Q: What does r2SCAN give for WZn$_{3}$N$_{4}$ (I$\bar{4}$2m) ((100) in-plane biaxial strain of -1%)?
A: The c is 9.038 Å, the density ρ is 7.484 g/cm^3, the average nearest-neighbor distance is 1.933 Å, the smallest first-neighbour distance of nitrogen is 1.876 Å, the distance from N to its farthest first-shell neighbor is 2.043 Å and the lattice strain Δd/d$_{0}$ of the (100) planes is 1.165 %.

Task: estimate the AM05 result for Nb$_{4}$CN$_{3}$ (Amm2).
Answer: ΔE$_{f}$ -1.19 eV per atom

Q: What does r2SCAN give for SnGe$_{2}$ (P$\bar{3}$m1)?
A: The average volume per atom is 26.8 Å³ per atom.

Task: estimate the r²SCAN+SOC result for Mo$_{2}$VSiC$_{4}$ (P3m1).
Answer: N(E) within ~0.2 eV of E$_{F}$ 0.359 states/eV per atom

Q: What does rVV10 give for PtSe$_{2}$O$_{8}$ (C2/m) (remark: doubtful: two programs disagree under rVV10)?
A: The directionally averaged hole effective mass (harmonic mean) is 3.740 m_e.

Task: estimate the PET-OMAD-S (machine-learned potential) result for ZnHgBeSe$_{3}$ (Imm2).
Answer: average volume per atom 22.3 Å³ per atom

Task: estimate the G0W0+BSE result for rock-salt MgTe.
Answer: index of refraction n at a wavelength of 589 nm accounting for electron-hole attraction 3.127

Q: What does rVV10 give for Hf2PtSe6 (R-3)?
A: The ΔE$_{f}$ is -0.91 eV per atom.

Task: estimate the PBEsol result for 2H-YCuO2 (P63/mmc).
Answer: ΔE$_{f}$ -2.43 eV per atom

Q: What does PBEsol give for Zn$_{4}$BeSTe$_{4}$ (I$\bar{4}$)?
A: The static dielectric constant ε$_{0}$ is 10.7.

Q: What does HLE16 give for CsAgC2 (P4/mmm)?
A: The electron effective mass m* is 0.66 m_e.

Task: estimate the mBJ result for TaNO (C2/m).
Answer: calculated E$_{g}$ (direct) 3.434 eV
Experiment gives it a smallest direct gap of 2.59 eV (powder, optical).

Q: What does PBEsol give for AuSr$_{2}$Sb (P4/mmm)?
A: The aggregate compressional wave velocity V$_{P}$ is 3.211 km/s, the transverse acoustic velocity v$_{T}$ in polycrystalline form is 1.794 km/s and the Debye temperature from elastic constants is 193.0 K.

Q: What does HSE06 give for InYO$_{3}$ (Pnma) ((001) in-plane biaxial strain of +3%)?
A: The average volume per atom is 13.3 Å³ per atom.
As measured, unstrained InYO3 (P63cm) has a volume of 13.86 Å³/atom (diffraction).

Task: estimate the PET-OMAD-S (machine-learned potential) result for PtSnTe$_{4}$ (Imma).
Answer: K$_{0}$ 25 GPa

Q: What does rVV10 give for PbCdSeTe (P3m1) (remark: without LO-TO splitting)?
A: The ω$_{max}$(Γ) is 160 cm^-1.

Task: estimate the HSE06 result for WNbTa$_{4}$ (C2/m) ((010) in-plane biaxial strain of +1.6%).
Answer: calculated E$_{gap}$ 0.00 eV

Q: What does PBEsol0 give for AgK$_{4}$Cl$_{5}$ (R$\bar{3}$m)?
A: The K$_{0}$ is 24 GPa.

Task: estimate the PBEsol result for B$_{5}$N$_{2}$As$_{2}$Sb (R3m) (remark: doubtful: the cell is unstable against strain in DFT).
Answer: stiffness matrix element C11 2.25 GPa, stiffness matrix element C12 321.4 GPa, stiffness matrix element C13 74.89 GPa, stiffness matrix element C33 424.5 GPa and stiffness matrix element C44 51.22 GPa

Q: What does LDA give for ordered In$_{0.25}$Ga$_{0.5}$Al$_{0.25}$As (Amm2) (uniaxial ε_[100] = -3%, ε$_{⊥}$ = 0)?
A: The energy relative to the unstrained structure is 8.909 meV atom⁻¹ and the axial stress under uniaxial loading (tensile positive) is -4.155 GPa.

Task: estimate the HSE06 result for SnIn$_{2}$ZnO$_{6}$ (R3) (ε_[0001] = +1.2%, uniaxial).
Answer: calculated E$_{g}$ (direct) 2.967 eV

Task: estimate the rev-vdW-DF2 result for HgSnSe (Cmme) (+2% biaxial strain in the (001) plane).
Answer: average volume per atom 28.2 Å³ per atom

Task: estimate the r²SCAN+D3(BJ) result for BiSbSe$_{2}$Te (P2$_{1}$/m).
Answer: directionally averaged hole effective mass (harmonic mean) 0.344 m_e

Q: What does PBEsol give for ordered Zr$_{0.5}$Ti$_{0.5}$PdCuIn (P$\bar{4}$m2)?
A: The ΔE$_{f}$ is -0.45 eV per atom.

Q: What does PET-MAD-S 1.6+D3(BJ) (machine-learned potential) give for TeAsCl (P6$_{3}$mc)?
A: The stiffness matrix element C44 is 17.66 GPa and the Poisson's ratio (Voigt–Reuss–Hill average) is 0.235.

Q: What does LDA give for ZnHg$_{2}$Se$_{3}$ (P3m1) (remark: without LO-TO splitting)?
A: The ω$_{max}$(Γ) is 230 cm^-1.

Q: What does HSEsol+SOC give for Mg2HgZn2O5 (R3m)?
A: The average volume per atom is 12.5 Å³ per atom.

Q: What does PBEsol give for IrCsTe$_{2}$ (P6$_{3}$/mmc)?
A: The softest optical mode frequency at q = 0 (negative if unstable) is 26.40 cm^-1.

Task: estimate the PBEsol result for GaAlAsBi (P3m1) (remark: doubtful; metallic, and in good metals electrons carry most of the heat; the lattice part leaves out scattering by electrons, so may be too high).
Answer: lattice thermal conductivity κ$_{L}$ along c at 300 K 2.542 W/(m K)

Task: estimate the PBEsol result for ordered Mg$_{0.2}$Zn$_{0.8}$Te$_{0.8}$S$_{0.2}$ (I$\bar{4}$).
Answer: stiffness matrix element C13 41.52 GPa, stiffness matrix element C33 70.56 GPa, stiffness matrix element C44 29.20 GPa, Poisson's ratio (Voigt–Reuss–Hill average) 0.312, aggregate compressional wave velocity V$_{P}$ 3.954 km/s and transverse acoustic velocity v$_{T}$ in polycrystalline form 2.066 km/s

Task: estimate the r2SCAN result for Zr$_{2}$CN (P3m1).
Answer: phonon-limited basal-plane resistivity at 300 K 17.22 μΩ-cm, 300 K lattice-scattering resistivity along c 25.49 μΩ-cm, electron-phonon coupling strength λ 0.568 and mean free path of electrons at 300 K 7.231 nm

Task: estimate the r2SCAN result for Na2Al2STeSe2 (C2).
Answer: static dielectric constant ε$_{0}$ 8.0